DFT results

CsAgPSe3 in P21/c by hybrid DFT (HSE06) => calculated widest gap in the density of states around E$_{F}$ 2.458 eV, calculated E$_{LUMO}$ − E$_{HOMO}$ 2.458 eV; vs measured: band gap 2.55 eV (powder, 295 K, diffuse reflectance)
Ag3Cu in P4/nmm, neutral Cu interstitial, 32-atom cell, Cu-rich by SOGGA (remark: doubtful: it includes the strain energy of another functional's geometry) => E$_{f}$ 1.98 eV
TlHClBr in Cm by DD-r2SCANH => calculated widest gap in the density of states around E$_{F}$ 6.072 eV, calculated E$_{LUMO}$ − E$_{HOMO}$ 6.072 eV
Ba$_{3}$In$_{4}$Ge$_{2}$(010) surface in C2/m, 9.5 Å thick layer by hybrid DFT (HSE06) => electronic density of states near the Fermi level (within about 0.2 eV) 0.440 states/eV per atom